First-principles data

orthorhombic ThTeF2 [Pmmn, orthorhombic], -0.8% uniaxial strain along [001] by HSE06 => frequency of the lowest Γ-point optical mode (negative values denote imaginary frequencies) 63.49 cm^-1
rhombohedral ordered In0.75Ga0.25Se [R3m, rhombohedral], +1.5% biaxial strain in the (0001) plane by rVV10 => frequency of the lowest Γ-point optical mode (negative values denote imaginary frequencies) 19.34 cm^-1
2H-SiC [P63mc], -4.5% uniaxial strain along [0001], other dimensions held by PBEsol => frequency of the lowest Γ-point optical mode (negative values denote imaginary frequencies) 250.1 cm^-1, one-third of the trace of the high-frequency dielectric tensor 7.012, long-wavelength index of refraction (isotropic average) 2.648, signed birefringence (n_ε − n_ω) 0.035 [expt.: unstrained SiC (2H, P63mc): refractive index 2.6686 (at 500 nm); unstrained SiC (P63mc): electronic permittivity 6.84 (along c, long-wavelength limit of Cauchy fit to measured indices); unstrained SiC (phase not stated): size of the birefringence 0.043 (single crystal, at 589 nm)]
cubic BaSiF6 [Fm-3m, cubic] by r2SCAN => frequency of the lowest Γ-point optical mode (negative values denote imaginary frequencies) -31.64 cm^-1, one-third of the trace of the high-frequency dielectric tensor 1.747, long-wavelength index of refraction (isotropic average) 1.322, signed birefringence (n_ε − n_ω) 0.000
Ti2N [P-3m1], on the lattice of Hf2N by PET-OMat-S (machine-learned potential) => frequency of the lowest Γ-point optical mode (negative values denote imaginary frequencies) 181.0 cm^-1
CsLiGeF6 [P312] by r2SCAN+D3(BJ)-ATM => frequency of the lowest Γ-point optical mode (negative values denote imaginary frequencies) 51.36 cm^-1, one-third of the trace of the high-frequency dielectric tensor 1.943, long-wavelength index of refraction (isotropic average) 1.394, signed birefringence (n_ε − n_ω) 0.012
K3H2F [I4/mmm] by HSE06 => frequency of the lowest Γ-point optical mode (negative values denote imaginary frequencies) 80.82 cm^-1
trigonal Sr2CN2F2 [P-3m1, trigonal] by PBEsol => frequency of the lowest Γ-point optical mode (negative values denote imaginary frequencies) 70.77 cm^-1, one-third of the trace of the high-frequency dielectric tensor 2.703, lattice contribution to the thermal conductivity normal to the c axis at 300 K 6.264 W/(m K), long-wavelength index of refraction (isotropic average) 1.644, signed birefringence (n_ε − n_ω) 0.197